Within DFT (LDA), the (11-20) surface of Ga5N2P2As (R3m) (3.6 Å film) is found to have a CBM depth below vacuum of 3.72 eV.
Within rev-vdW-DF2, a sheet of CdCl2-type CoCl2 (R-3m) (4 layers) is found to have a CBM depth below vacuum of 6.30 eV.
Within HSE06@PBE, the (100) surface of anti-Ruddlesden-Popper Sr4Sb2O (I4/mmm) (9.9 Å film) is found to have a CBM depth below vacuum of 2.25 eV.
Within DFT-PBEsol, wurtzite indium nitride(112̄0) (7.1-Å-thick slab) is found to have a CBM depth below vacuum of 4.89 eV. Experiment gives InN (P63mc) an electron affinity of 5.8 eV.
CdZnSb₄(110) (#22) (9.2-Å-thick slab) was studied in DFT-PBE, where its CBM depth below vacuum equals 4.06 eV.
ScZnInO₄(112̄0) (#160) (6.8-Å-thick slab) was studied in DFT-PBE, where its CBM depth below vacuum equals 3.28 eV.
ilmenite cadmium metastannate(0001) (5.0-Å-thick slab) was studied in DFT-PBE, where its CBM depth below vacuum equals 3.97 eV.
wurtzite gallium nitride(101̄0) (5.6-Å-thick slab) was studied in HSE06@PBE, where its CBM depth below vacuum equals 3.64 eV. Experiment gives it an electron affinity of 4.06 eV ((10-10) face, scanning tunnelling spectroscopy in vacuum).
A free-standing 2D crystal of Sn₃S₂Se₄ was studied in revTPSS, where its CBM depth below vacuum equals 5.17 eV.
A free-standing 2D crystal of InGaSeTe was studied in revPBE+D3 (remark: doubtful), where its CBM depth below vacuum equals 4.22 eV.
A sheet of Sb4Se3Te3 (Cm) (1 layer) was studied in r2SCAN+rVV10 (remark: doubtful), where its CBM depth below vacuum equals 4.29 eV.
monoclinic sodium hydroxide(010) (6.7-Å-thick slab) was studied in RPBE, where its CBM depth below vacuum equals 0.82 eV.